tetragonal uranium copper phosphide UCuP2 (space group I4/mmm)
functional: PBEsol+SOC
remark: doubtful
N(E) within ~0.4 eV of EF: 1.253 states/eV per atom
largest local spin magnetic moment μ_spin: 1.059 μB
magnitude of the largest atomic orbital magnetic moment: 1.223 μB

orthorhombic WPt3 intermetallic (space group Pmmn), v(W)× center, 32-atom supercell, W-rich conditions
functional: DFT-HSE06
remark: doubtful: it includes the strain energy of another functional's geometry
defect formation energy: 2.12 eV

tetragonal AgCu intermetallic (space group P4/mmm)
functional: DFT-r2SCAN
N(E) within ~0.2 eV of EF: 0.272 states/eV per atom

tetragonal calcium indium gallium phosphide Ca2InGaP2 (space group P4mm)
functional: DFT-r2SCAN
cell volume per atom: 24.6 Å³ per atom

monoclinic manganese cobalt bismuth sulfide Mn2CoBi3S6 (space group C2/m)
functional: DFT-HSE06
remark: doubtful
formation energy per atom: -0.47 eV per atom

V6TeSe (space group Pm-3)
functional: HSEsol
calculated band gap Eg: 0.00 eV

trigonal Mg3RhAg2 intermetallic (space group P-3m1), Mg(Rh)× center, cell size N_atoms = 48
functional: DFT-r2SCAN
mean radial displacement of the defect's first coordination shell (positive outward): 0.154 Å
maximum host-atom displacement Δr_max: 0.178 Å

cubic Mn2IrAl intermetallic (space group F-43m), (1 1 0) face, t_film = 8.3 Å
functional: r2SCAN+rVV10
N(E) within ~0.2 eV of EF: 0.403 states/eV per atom
spin polarization near EF: 5.44 %
largest local spin magnetic moment μ_spin: 4.187 μB

Ba$_{2}$CuZnO$_{4}$ (space group #123), B incorporated on the Zn sublattice, 1 in 4
functional: DFT-PBEsol
energy of substitution: -2.17 eV

hexagonal CdTe, Sn(Cd) center, 1-in-18 replacement
functional: DFT-HSE06
calculated largest Eg near the Fermi energy: 1.052 eV
calculated highest occupied to lowest unoccupied eigenvalue gap: 1.052 eV
lab value: CdTe (P63mc): band gap = 1.47 eV (film, UV-Vis absorption)

cubic GdFe2 intermetallic (space group Fd-3m), v(Gd)× center, cell size N_atoms = 24
functional: DFT-r2SCAN
N(E) within ~0.4 eV of EF: 0.892 states/eV per atom
spin polarization near EF: -59.42 %
total magnetic moment per cell: 82.36 μB
largest local spin magnetic moment μ_spin: 6.540 μB

CsKCd2Sb2 (space group P-3m1)
functional: DFT-HSE06
calculated largest Eg near the Fermi energy: 0.718 eV
calculated highest occupied to lowest unoccupied eigenvalue gap: 0.718 eV

trigonal InSbSe3 (space group P3m1), ultrathin sheet, 2-layer
functional: HLE17
calculated Eg^dir: 1.110 eV
lab value: bulk InSbSe3 (Pnma): band gap = 0.92 eV (optical measurement)

K2HfH6 (space group P-62m), (10-10) surface, 10.9 Å film
functional: DFT-HSE06
film thickness measured between the outermost atomic centers: 8.866 Å
shortest interatomic contact: 1.939 Å

tetragonal ZrBi intermetallic (space group P4/nmm), Bi(i)× center, cell size N_atoms = 32
functional: DFT-PBEsol
maximum host-atom displacement Δr_max: 2.091 Å

hexagonal lanthanum copper tin sulfide La3CuSnS7 (space group P63), Se(S) center (site 3 of 3), 1-in-28 replacement
functional: DD-RSH-CAM
calculated largest Eg near the Fermi energy: 3.327 eV
calculated highest occupied to lowest unoccupied eigenvalue gap: 3.327 eV

triclinic Ag3Zn4Al4 intermetallic (space group P-1), (1 0 0) face, t_film = 4.7 Å
functional: vdW-DF-cx
vacuum work function: 4.07 eV

trigonal Hf3GeCN (space group P-3m1), O(N) center, 12.5% O doping
functional: DFT-HSE06
N(E) within ~0.4 eV of EF: 0.261 states/eV per atom

Pt4PdZn5 (space group P4/mmm), (110) surface, 4.0 Å film
functional: DFT-HSE06
N(E) within ~0.2 eV of EF: 0.235 states/eV per atom

tetragonal TiRu5Al4 intermetallic (space group P4/mmm), (1 1 0) face, t_film = 4.2 Å
functional: DFT-HSE06
N(E) within ~0.2 eV of EF: 0.552 states/eV per atom

Ni7GaAs2 (space group I4/mmm)
functional: DFT-PBEsol
formation energy per atom: -0.28 eV per atom

Ba2EuSbO6 (space group Fm-3m), Cs substituting for Ba, 1 in 8
functional: DFT-r2SCAN
energy of substitution: 3.87 eV

rhombohedral Ti7Al6 intermetallic (space group R-3m), v(Ti)× center (14-fold site), 52-atom supercell, Ti-rich conditions
functional: PET-MAD-S 1.6 (machine-learned potential)
defect formation energy: 2.36 eV

monoclinic Sr2Ni2As2N (space group C2/m), (0 1 0) face, t_film = 7.9 Å
functional: PET-OMat-S (machine-learned potential)
surface energy: 0.86 J/m2